Simulation summary

Q: What does r2SCAN meta-GGA give for Ba2Sr3O5 [P-3m1]?
A: The enthalpy of formation is -2.9 eV per atom.

Q: What does r2SCAN meta-GGA give for trigonal GaLiN5ScZr2 [P3m1]?
A: The total magnetic moment per atom is 0.0 μB per atom.

Q: What does r2SCAN meta-GGA give for trigonal O2ScZn [P3]?
A: The calculated density is 4.77 g/cm3, the energy relative to competing phases is 134 meV per atom, the cohesive energy per atom is 5.48 eV per atom and the total density of states (TDOS) at E_F is 0.12 per eV per atom.

Q: What does HSE06 hybrid DFT give for trigonal Mn3Na2O6Si [P31m]?
A: The largest local moment is 4.02 μB, the magnetization is 0.00 T and the magnetic energy difference ΔE = E_other − E_FM (lowest-energy other order) is -88 meV per magnetic atom.

Task: estimate the DFT (PBEsol) result for tetragonal InNb2SnV4 [P4/mmm].
Answer: bulk modulus B 155 GPa

Q: What does r2SCAN meta-GGA give for PaNiAg4 [Pmmn]?
A: The mean atomic volume is 18 Å³ per atom.

Q: What does r2SCAN+U give for Cs2BiCu3F11 [Pm] (remark: the magnetic order is undecided)?
A: The largest local moment is 0.81 μB, the magnetization is 0.00 T and the magnetic energy difference ΔE = E_other − E_FM (lowest-energy other order) is -13 meV per magnetic atom.

Q: What does r2SCAN meta-GGA give for orthorhombic H2Mo4N [Pbam]?
A: The bulk modulus B is 286 GPa.

Task: estimate the r2SCAN meta-GGA result for Zn3(PO4)2 [P-1].
Answer: calculated E_g 4.0 eV

Q: What does r2SCAN meta-GGA give for tetragonal BaHgKSb [P4/nmm]?
A: The enthalpy of formation is -0.8 eV per atom.

Task: estimate the r2SCAN meta-GGA result for tetragonal CDyFe [P4_2/mmc] (remark: 4f moments left out).
Answer: total magnetic moment per atom 0.0 μB per atom

Q: What does r2SCAN meta-GGA give for monoclinic yttrium orthovanadate [P2_1/c]?
A: The mean atomic volume is 12 Å³ per atom.
Measurements on YVO4 (I41/amd) find a volume of 13.28 Å³/atom (diffraction).

Q: What does r2SCAN+rVV10 give for tetragonal MgRb2SnTe4 [I-42m]?
A: The calculated density is 4.77 g/cm3, the energy relative to competing phases is -30 meV per atom and the cohesive energy per atom is 3.02 eV per atom.

Task: estimate the r2SCAN meta-GGA result for the hexagonal Fe6P4Ta(11-21) surface [P-6m2].
Answer: surface energy 1.6 J/m2

Task: estimate the DFT (PBEsol) result for orthorhombic C5Co2NZr6 [Pmmm].
Answer: shear modulus G 140 GPa and E-modulus 346 GPa

Task: estimate the r2SCAN+U result for tetragonal CuHgO2 [I4_1/a].
Answer: mean atomic volume 13 Å³ per atom

Q: What does r2SCAN meta-GGA give for trigonal MnNa2O5Sc2 [P3m1]?
A: The mean atomic volume is 12 Å³ per atom.

Q: What does r2SCAN meta-GGA give for cubic CsO12W4 [Im-3m]?
A: The mean atomic volume is 14 Å³ per atom.

Q: What does r2SCAN meta-GGA give for trigonal Al6Fe2Pd3 [P-3m1]?
A: The calculated density is 6.26 g/cm3, the energy relative to competing phases is 49 meV per atom, the cohesive energy per atom is 4.50 eV per atom and the total density of states (TDOS) at E_F is 0.49 per eV per atom.

Q: What does r2SCAN+U give for the rhombohedral F8Mn3Pd(0001) surface [R-3]?
A: The surface energy is 0.6 J/m2.

Task: estimate the G0W0 with spin-orbit coupling result for Sr2Bi2O7 [Imma].
Answer: calculated E_g 2.0 eV

Q: What does r2SCAN+rVV10 give for trigonal As3Cr2In [P-3m1]?
A: The largest local moment is 3.02 μB, the magnetization is 0.00 T, the magnitude of the spin polarization at the Fermi level is 0.00 % and the magnetic energy difference ΔE = E_other − E_FM (lowest-energy other order) is -45 meV per magnetic atom.

Task: estimate the r2SCAN meta-GGA result for tetragonal Na8O6Ti [I-4].
Answer: calculated density 2.59 g/cm3, energy relative to competing phases 91 meV per atom and cohesive energy per atom 3.86 eV per atom

Q: What does r2SCAN+U give for trigonal O6Ru2W [P321]?
A: The calculated minimum direct energy gap is 0.94 eV.

Q: What does r2SCAN meta-GGA give for orthorhombic Al4B14Ni3Tc7V7 [Amm2]?
A: The bulk modulus B is 266 GPa.

Task: estimate the r2SCAN meta-GGA result for Ti5Mn4 [P-31m].
Answer: largest local moment 2.84 μB, magnetization 0.34 T and magnitude of the spin polarization at the Fermi level 56 %

Q: What does r2SCAN meta-GGA give for orthorhombic O6PtTi2 [Cmmm]?
A: The total magnetic moment per atom is 0.0 μB per atom.

Q: What does r2SCAN+rVV10 give for monoclinic MoO5Sb [Cc]?
A: The enthalpy of formation is -1.8 eV per atom.

Q: What does r2SCAN+U give for the rhombohedral Mg4Mn3NiO8(12-32) surface [R-3m]?
A: The surface energy is 1.5 J/m2.

Q: What does r2SCAN meta-GGA give for orthorhombic GeO2Ti2 [Pmmn] (remark: the magnetic order is undecided)?
A: The total magnetic moment per atom is 0.0 μB per atom.

Task: estimate the r2SCAN meta-GGA result for the tetragonal F3NY2(100) surface [P4_2/mcm].
Answer: surface energy 0.9 J/m2

Task: estimate the r2SCAN meta-GGA result for Sr3TaO5 [P3].
Answer: enthalpy of formation -3.1 eV per atom